DFT results

HZn2BO4 [P21], Si substituting for B, 25% Si by r2SCAN+D4 -> computed max. energy gap near E_F 1.684 eV, computed HOMO-LUMO energy gap ΔE_HL 1.119 eV; vs experiment: undoped HZn2BO4 (P21): band gap 5.33 eV (powder, 295 K, diffuse reflectance)
triclinic WMoS3Se [P-1], Re substitutional on Mo (ReMo), 1 in 4 by GFN1-xTB (tight binding) (remark: doubtful: it relaxed to a cell whose proportions differ from the given one's by over 8%) -> computed max. energy gap near E_F 0.567 eV, computed HOMO-LUMO energy gap ΔE_HL 0.000 eV
hexagonal Sr2Zn2Sb2O [P63/mmc], neutral Li interstitial (Li_i), 42-atom cell by HSE -> computed max. energy gap near E_F 1.092 eV, computed HOMO-LUMO energy gap ΔE_HL 0.000 eV
rhombohedral ScCuOS [R-3m], Se substitutional on O (SeO), 1 in 8 by M06 -> computed max. energy gap near E_F 2.720 eV, computed HOMO-LUMO energy gap ΔE_HL 2.720 eV
cubic ScRhTe [F-43m] by HSE -> computed max. energy gap near E_F 1.014 eV, computed HOMO-LUMO energy gap ΔE_HL 1.014 eV
CaSnO3 [Pnma], Ta substituting for Sn, 1 in 8 by r²SCAN -> computed max. energy gap near E_F 3.334 eV, computed HOMO-LUMO energy gap ΔE_HL 0.000 eV; vs experiment: undoped CaSnO3 (Pnma): optical gap 4.44 eV (at an unstated temperature)
orthorhombic Au2BrI [Cmme], Co substitutional on Au (CoAu) (6-fold site), 1 in 16 by GW (G0W0@r2SCAN) -> computed max. energy gap near E_F 1.532 eV, computed HOMO-LUMO energy gap ΔE_HL 1.532 eV
rhombohedral CdB2GeO6 [R-3] by DD-r2SCANH -> computed max. energy gap near E_F 7.049 eV, computed HOMO-LUMO energy gap ΔE_HL 7.049 eV
monoclinic NaAuSe2 [P21/c] by DD-RSH-CAM -> computed max. energy gap near E_F 1.698 eV, computed HOMO-LUMO energy gap ΔE_HL 1.698 eV
rhombohedral Sb2Se2Te [R3m] by HSE06+D3(BJ) -> computed max. energy gap near E_F 0.619 eV, computed HOMO-LUMO energy gap ΔE_HL 0.619 eV
triclinic Mg2VI6 [P-1], Cl substitutional on I (Cl_I) (next to 3 Mg), 1 in 24 by BEEF-vdW -> computed max. energy gap near E_F 1.383 eV, computed HOMO-LUMO energy gap ΔE_HL 1.383 eV
orthorhombic Cd2SnO4 by PBEsol+D3 -> computed max. energy gap near E_F 0.451 eV, computed HOMO-LUMO energy gap ΔE_HL 0.451 eV
monoclinic InGa5PAs5 [Pm], neutral F interstitial (F_i), 24-atom cell by rev-vdW-DF2 -> computed max. energy gap near E_F 0.306 eV, computed HOMO-LUMO energy gap ΔE_HL 0.000 eV
rhombohedral CdZn3Sn2O8 [R-3m] by MS0 (remark: doubtful) -> computed max. energy gap near E_F 0.753 eV
triclinic Cd3B2O6 [P-1], neutral vacant O site (VO) (site 2 of 6), 44-atom cell by DD-r2SCANH -> computed max. energy gap near E_F 3.830 eV, computed HOMO-LUMO energy gap ΔE_HL 3.830 eV
monoclinic NaLaNiWO6 [P21/m], Ca substitutional on Na (CaNa), 1 in 4 by r2SCAN0 -> computed max. energy gap near E_F 3.579 eV, computed HOMO-LUMO energy gap ΔE_HL 1.048 eV, total spin magnetic moment of the cell 7 Bohr magnetons, maximum site-projected spin moment 1.790 Bohr magnetons